Calculated properties

Formula & Space group & System & Functional & Remark & Result & experiment \\
\hline
triclinic C6H6BIO2 & P-1, No. 2 & - & rVV10 & - & computed smallest valence-to-conduction band gap at the same k-point 3.043 eV & - \\
tetragonal ordered Cd0.25Hg0.75Te & I-42m, No. 121 & - & PBEsol & - & ρ 7.387 g/cm3; mean distance to the closest neighbouring atom 2.814 Å; unit-cell edge length a 6.504 Å; unit-cell parameter c 13.01 Å; avg. NN distance at the Cd site (4 neighbors) 2.812 Å & - \\
trigonal Mg2GeS4 & P-3m1, No. 164 & - & MACE-MPA-0 (machine-learned potential) & - & minimum optical phonon frequency ω_min at the Γ point (imaginary modes negative) 81.38 cm^-1 & - \\
rhombohedral Ga2SrAsPO7 & R3, No. 146 & - & r²SCAN & doubtful & harmonic mean of the directional hole effective masses 7.638 m_e & - \\
Nb2NiAl3 & P63/mmc & +1.2% biaxial strain in the (10-10) plane & MACE-MPA-0 (machine-learned potential) & - & cell volume per atom 15.4 Å3/atom & - \\
orthorhombic Ga3CuAgNi3 & Pmm2, No. 25 & biaxially strained by +1.5% in the (100) plane, cell otherwise fixed & PBEsol & - & electronic DOS in a window of about ±0.2 eV centered on the Fermi energy 0.499 states/eV per atom; E_strained − E_unstrained 5.348 meV per atom; mean in-plane normal stress in the tension-positive convention 4.417 GPa & - \\
monoclinic Mn4P3 & C2/m, No. 12 & - & PBEsol & doubtful: the run may have ended in a false, metastable or unconverged electronic or spin state & cell volume per atom 11.5 Å3/atom & - \\
FeCuS3 & R-3 & - & PBEsol & - & computed bandgap energy 0.00 eV & - \\
tetragonal Ag3Ti & P4/nmm, No. 129 & - & LDA & doubtful: it includes the strain energy of another functional's geometry & ΔE_f -0.02 eV atom⁻¹ & - \\
rhombohedral CeNF & R-3m, No. 166 & - & HSE06 & - & computed bandgap energy 2.20 eV & - \\
tetragonal Ga4CuIr3La2 & P-4m2, No. 115 & - & PET-OMat-S (machine-learned potential) & - & cell volume per atom 19.3 Å3/atom & - \\
Fe2Co9Pd & P3m1 & -1% uniaxial strain along [0001] & MACE-MPA-0 (machine-learned potential) & - & E_strained − E_unstrained 1.043 meV per atom; uniaxial stress (tension positive) -2.881 GPa & - \\
orthorhombic NbPb2AlO6 & Amm2, No. 38 & - & r²SCAN & - & computed bandgap energy 1.85 eV & - \\
AlB2-type CrB2 & P6/mmm & +3% biaxial strain in the (0001) plane & BEEF-vdW & doubtful; without LO-TO splitting & ω_max(Γ) 814 cm^-1 & - \\
C18H16O4S2 & P21/c & - & PET-OMAD-S+D3(BJ) (machine-learned potential) & - & cell volume per atom 9.6 Å3/atom & volume = 10.39 Å³/atom (293 K, diffraction) \\
Ca2YSe3 & P-3m1 & - & r²SCAN & - & electronic DOS in a window of about ±0.2 eV centered on the Fermi energy 0.239 states/eV per atom; Hill shear modulus 40.68 GPa; Young's modulus E in the Hill approximation 99.94 GPa; stiffness matrix element C11 112.9 GPa; stiffness matrix element C12 30.15 GPa; stiffness matrix element C13 40.68 GPa & - \\